DFT results

Within PET-MAD-S 1.6 (machine-learned potential), BaPtF in R-3m is found to have a bulk modulus B0 of 85 GPa.
Within HSE06 hybrid DFT, TiSi2C3 in No. 156 (at 10 GPa) is found to have a calculated band gap of 1.65 eV.
AgCuF6 in No. 149 was studied in GGA-PBEsol, where its maximum local spin moment equals 0.620 Bohr magnetons.
IrRhPt10 in No. 139 (at 1.5 GPa) was studied in SevenNet-0 (machine-learned potential), where its atomic volume equals 15.4 Å³/atom.
Within HSE06 hybrid DFT, SnGe3Si6 in No. 119 (-2% uniaxial strain along [110]) is found to have an atomic volume of 22.0 Å³/atom.
Within vdW-DF-cx, Ca5NbO6 in No. 12 (remark: doubtful: a missing or small moment may come from starting with too little spin, or none) is found to have a N(E) within ~0.4 eV of EF of 0.497 states/eV per atom.
potassium hexafluorotantalate in No. 132 was studied in GGA-PBEsol, where its static k value equals 8.3.
BaCu2As2 in No. 129 (+1.2% shear strain between [001] and [100]) was studied in GGA-PBEsol, where its softest optical mode frequency at q = 0 (negative if unstable) equals 52.44 1/cm.
Sc2TiB6 in P6/mmm was studied in r2SCAN meta-GGA, where its E_f equals -0.95 eV atom⁻¹.
Within GGA-PBEsol, BaLaPt2Zn2 in P-3m1 is found to have a C44 of 19.49 GPa, a Poisson's ratio (Voigt–Reuss–Hill average) of 0.399, a vL (polycrystal) of 3.077 km s⁻¹, an aggregate shear-wave velocity VS of 1.261 km s⁻¹ and a θD^el of 148.6 K.
L12 CrNi3 was studied in PBEsol+DMFT, where its largest lasting magnetic moment of any d shell in the paramagnetic regime equals 2.711 Bohr magnetons and its largest instantaneous d-shell magnetic moment equals 3.207 Bohr magnetons.
Within PBEsol+D3, ZnCd4In2S8 in No. 119 (remark: doubtful: it includes the strain energy of another functional's geometry) is found to have a formation energy referenced to the I-4m2 phases of Zn5In2S8 and Cd5In2S8 of 1.598 meV atom⁻¹.
Within PET-OMat-S (machine-learned potential), Al8PAs7 in No. 160 is found to have an E_f of -0.50 eV atom⁻¹.
Within HSE06 hybrid DFT, La2InCd in No. 123 is found to have an atomic volume of 31.0 Å³/atom.
Within r2SCAN meta-GGA, La2Mn2O3S2 in No. 139 (remark: without LO-TO splitting) is found to have a highest Γ-point phonon frequency of 485 1/cm.
Within GGA-PBEsol, Ti2AlAg in No. 123 is found to have a bulk modulus B0 of 125 GPa.
Zr2BTe in No. 166 was studied in PET-OMat-S (machine-learned potential), where its atomic volume equals 19.5 Å³/atom.
Within r2SCAN meta-GGA, Hg4Se3Te in No. 160 (-2.4% biaxial strain in the (11-20) plane) (remark: without LO-TO splitting) is found to have a highest Γ-point phonon frequency of 177 1/cm.
ScTa2Al4 in No. 139 was studied in SevenNet-0 (machine-learned potential), where its softest optical mode frequency at q = 0 (negative if unstable) equals 36.23 1/cm.
Within HSE06 hybrid DFT, Al2O3 in P63/mmc (at 4 GPa) is found to have a calculated direct band gap of 6.350 eV. When Al2O3 (R-3c) at ambient pressure is measured, the band gap is 8.8 eV.
Within HSE06 hybrid DFT, K3Ta2BiO9 in P-3m1 (+0.75% biaxial strain in the (0001) plane) is found to have a calculated band gap of 3.02 eV.
Within r2SCAN meta-GGA, BaBeSiO4 in Cm is found to have a cell length a of 8.803 Å, a lattice parameter b of 5.241 Å, a lattice parameter c of 5.024 Å, a mass density of 4.139 g/cm3, a mean nearest-neighbour distance of 1.771 Å and a conventional-cell β of 124.4 deg.
Within PET-OMat-S (machine-learned potential), Cu2CoIrS4 in No. 6 is found to have an atomic volume of 17.4 Å³/atom.
PdAl2 in No. 225 was studied in DFT-LDA, where its N(E) within ~0.2 eV of EF equals 0.378 states/eV per atom and its ⟨vF⟩ equals 10.68 10⁵ m/s.